Calculated properties

Task: estimate the PET-OMat-S (machine-learned potential) result for MnZn [#221].
Answer: V/N 13.6 Å^3/atom
Experimentally, it has a volume of 14.47 Å³/atom (diffraction).